First-principles data

At the HSE06 level, magnesium orthosilicate in #36 shows an average volume per atom of 9 Å³/atom. Measurements on Mg2SiO4 (Pnma) find a volume of 10.34 Å³/atom (diffraction).
According to r2SCAN, Cs3MoO3Cl3 in #146 (remark: doubtful) has an electron effective mass m* of 6.53 m0.
According to PBEsol, La8IrRuZn6 in Cmmm (at 1 GPa) has an average volume per atom of 24 Å³/atom.
According to rVV10, C3H5N3O4 in Cc has a calculated VBM–CBM gap of 3.4 eV.